DFT results

Ta5Ru [Cmmm], (010) surface, 13.7 Å film by r²SCAN → calculated bandgap energy 0.00 eV
MgEr2 [I4/mmm] by r²SCAN (remark: doubtful) → V/N 28.8 A^3/atom
AlCu, thin (010)-oriented layer, thickness: approx. 8 Å, indexing: ordered cell, substitution: Sn for outermost Al by GGA-PBEsol → DOS near E_F (about ±0.2 eV) 0.300 states/eV per atom
Ga2AlP3 [Cc] by PET-MAD-S 1.6 (machine-learned potential) → V/N 20.3 A^3/atom
Ni5Ge [C2/m], (100) face, 11.0 Å slab by r2SCAN+rVV10 → DOS near E_F (about ±0.2 eV) 0.897 states/eV per atom, spin polarisation near the Fermi level -57.04 %, largest atomic spin magnetic moment 0.605 μ_B
stannite-type Cu2HgSiTe4, chlorine replacing tellurium, 1 out of 16 by PET-OMat-S (machine-learned potential) → substitution energy 0.01 eV
BaPdZnSb2 [Cmme] by HISS → DOS near E_F (about ±0.4 eV) 0.203 states/eV per atom
gamma-GaSe, sodium replacing gallium (site 1 of 2), 1 out of 14 by DD-r2SCANH → calculated largest energy gap near the Fermi level 1.351 eV, calculated HOMO-LUMO gap 1.351 eV; vs experiment: undoped GaSe (R3m): band gap 2.0 eV